First-principles data

Q: What does DFT-HSE06 give for a 2D form of zirconium nitride bromide?
A: The calculated E<sub>gap</sub> is 2.66 eV.

Task: estimate the DFT-PBEsol result for a sheet of WS2.
Answer: calculated minimum vertical band gap 1.988 eV

Task: estimate the GLLB-SC result for monoclinic ordered AlSe<sub>0.625</sub>S<sub>0.375</sub> (space group Pm) ((001) plane strained biaxially by +2.4%, remaining dimensions unchanged).
Answer: harmonic average of the effective mass of holes over crystal directions 0.598 mₑ

Q: What does PBE+D3(BJ) give for tetragonal zinc(II) fluoride?
A: The calculated minimum vertical band gap is 3.441 eV.
Experimentally, ZnF2 (P42/mnm) has a band gap of 7.0 eV.

Task: estimate the DFT-PBEsol result for monoclinic TiNbAl<sub>6</sub> (space group C2/m) (pressure: 8 GPa).
Answer: atomic volume 14.7 Å³/atom

Task: estimate the r2SCAN+rVV10 result for rhombohedral Li<sub>3</sub>Fe<sub>3</sub>TeO<sub>8</sub> (space group R-3m).
Answer: highest spin moment of any atom 3.836 μB

Task: estimate the GFN1-xTB (tight binding) result for rhombohedral Ti<sub>4</sub>MoC<sub>5</sub> (space group R-3m).
Answer: bulk modulus 235 GPa

Q: What does DFT (LDA) give for tetragonal perovskite CsAgF<sub>3</sub> (+2.25% uniaxial deformation along [110])?
A: The density of states within about 0.2 eV of the Fermi energy is 0.215 states/eV per atom, the strain-induced change in total energy is 2.046 meV/atom and the uniaxial stress (+ tensile, − compressive) is 1.729 GPa.

Q: What does RPBE give for rhombohedral ordered In<sub>0.5</sub>Ga<sub>2.5</sub>P<sub>2</sub> (space group R3m)?
A: The ΔE<sub>f</sub> is -0.28 eV per atom.

Task: estimate the DFT-r2SCAN result for monoclinic ordered Hg<sub>0.5</sub>Zn<sub>0.5</sub>Se (space group P2) (remark: doubtful: it includes the strain energy of another functional's geometry).
Answer: ΔE<sub>f</sub> -0.40 eV per atom

Q: What does DFT-PBE give for NaBiS2 (space group R-3m) (+0.8% biaxial strain in the (0001) plane)?
A: The strain-induced change in total energy is 0.783 meV/atom and the mean in-plane stress σ<sub>∥</sub> (positive = tensile) is 0.724 GPa.

Task: estimate the DFT-PBE result for Cs<sub>2</sub>NaLuCl<sub>6</sub> double perovskite (space group Fm-3m).
Answer: atomic volume 31.7 Å³/atom

Q: What does DFT-PBEsol give for CoFe3 (space group P4/mmm) (+0.75% biaxial strain in the (001) plane)?
A: The magnetic moment per atom is 2.28 μB/atom.
Experimentally, unstrained Fe0.75Co0.25 (alloy, Im-3m) has a saturation moment per atom of 2.45 μB (magnetization).

Task: estimate the DFT-PBE result for MnCo (space group R-3m) (-2% uniaxial strain along [11-20]).
Answer: density of states within about 0.4 eV of the Fermi energy 1.611 states/eV per atom, DOS spin polarization near E<sub>F</sub> 3.88 %, highest spin moment of any atom 0.482 μB, strain-induced change in total energy 5.214 meV/atom and uniaxial stress (+ tensile, − compressive) -7.895 GPa

Q: What does rev-vdW-DF2 give for tetragonal Au<sub>2</sub>In (space group I4/mmm) (remark: doubtful)?
A: The ⟨v<sub>F</sub>⟩ is 10.98 10⁵ m/s.

Task: estimate the DFT-PBEsol result for Mn2AuAl (space group Pmmm) (-1.5% biaxial strain in the (001) plane).
Answer: atomic volume 13.8 Å³/atom

Task: estimate the DFT-PBE result for CsCl-type MnPd (remark: doubtful).
Answer: density of states within about 0.4 eV of the Fermi energy 0.581 states/eV per atom

Q: What does DFT-PBE give for hexagonal Y<sub>5</sub>Si<sub>3</sub>C (space group P6<sub>3</sub>/mcm) (+2.4% uniaxial deformation along [1-100])?
A: The average transverse strain is -0.620 %.

Task: estimate the PW91 result for rock-salt mercury(II) telluride (space group Fm-3m).
Answer: density of states within about 0.2 eV of the Fermi energy 0.635 states/eV per atom and ⟨v<sub>F</sub>⟩ 7.588 10⁵ m/s

Q: What does DFT-PBE give for rhombohedral Cs<sub>4</sub>GaNbBr<sub>12</sub> (space group R-3m)?
A: The density is 3.884 g/cm^3, the mean nearest-neighbor separation is 2.808 Å, the length of lattice vector a is 7.921 Å, the c-axis lattice parameter is 39.02 Å and the average Ga-site bond length (6 nearest neighbors) is 2.598 Å.

Q: What does DFT-PBEsol give for ScTaO4 (space group P-1) (+1.5% uniaxial strain along [100])?
A: The longest center-to-vertex distance in the Sc coordination polyhedron is 2.228 Å and the average transverse strain is -0.350 %.

Task: estimate the DFT-PBEsol result for OsPb (space group P213).
Answer: arithmetic mean of the Voigt and Reuss shear moduli 31.52 GPa, Hill-averaged Young's modulus 88.72 GPa, elastic constant C<sub>11</sub> 207.9 GPa, elastic constant C<sub>12</sub> 135.5 GPa, elastic constant C<sub>44</sub> 28.74 GPa and Poisson's ratio (Hill) 0.407

Task: estimate the optB86b-vdW result for hexagonal HgSiN<sub>2</sub> (space group P-6m2).
Answer: atomic volume 14.8 Å³/atom

Q: What does PBE0@PBE give for tetragonal ordered HgBr<sub>0.5</sub>I<sub>0.5</sub> (space group I4mm) (biaxially strained by +2% in the (110) plane)?
A: The calculated E<sub>gap</sub> is 2.90 eV.